First-principles data

Compound	Space group	System	experiment	Functional	Remark	Mean atomic volume [Å³ per atom]
Hf2Ti3MoN6	P-3m1	-	-	r²SCAN+rVV10	-	10.2
Fe3PdO	Pm-3m	-	-	rVV10	-	12.0
GaHgCdCsSe4	C2	-	-	SevenNet-0 (machine-learned potential)	-	33.2
Ti-Cr compound Ti7Cr	Cmmm	-	-	PBEsol	-	15.9
CaGa3Al4	P4/mmm	-	-	PBEsol	-	19.3
elpasolite LuNaCs2F6	-	-	-	HISS+SOC	-	18.3
rubidium thallium sulfide RbTlS	P3m1	-	-	PBEsol	-	33.2
ordered Mg0.25Zn0.75O	R3m	-	-	r2SCAN	-	11.8
ThTeF2	Pmmn	-	-	MS0	-	19.4
AuAgN4Te2	P-1	uniaxially strained by +0.75% along [010]	-	HSE06+D3	-	28.1
magnesium yttrium tin nitride MgY2SnN4	I-42m	-	-	LDA	-	15.8
Ti2AlO	P63/mmc	-	-	PBEsol	-	12.6
MgHg4S5	R3m	-	-	HSE06	-	25.3
AlGaBAs3	Imm2	-	-	PBEsol+D3(BJ)-ATM	-	19.0
MgSr2N6C6O6	R-3	-	-	MACE-MPA-0 (machine-learned potential)	-	11.0
Sr-Hg-Ga compound SrHg2Ga2	I4/mmm	-	-	r²SCAN+rVV10	-	23.6
Zn-Al compound Zn3Al	C2/m	biaxially strained by +1% in the (010) plane	-	r2SCAN	doubtful: the k-mesh, or the interpolation on it, may be too coarse	15.1
LiRbTeF6	P312	-	-	HSE06	-	18.1
VSiW	I4mm	-	-	r2SCAN	-	13.8
rubidium aluminum sulfide RbAlS2	Ama2	-	-	SG4	-	31.5
wurtzite ZnTe	-	-	volume = 27.59 Å³/atom (diffraction)	PET-MAD-S 1.6 (machine-learned potential)	-	28.5
strontium gallium phosphide SrGa2P2	R-3m	-	-	SOGGA11	-	23.0
AcScTeO6	P312	+1% uniaxial strain along [0001]	-	MACE-MPA-0+D3(BJ) (machine-learned potential)	-	14.8
Ca2Ga4SO7	R3m	-	-	r²SCAN+D3(BJ)-ATM	-	12.3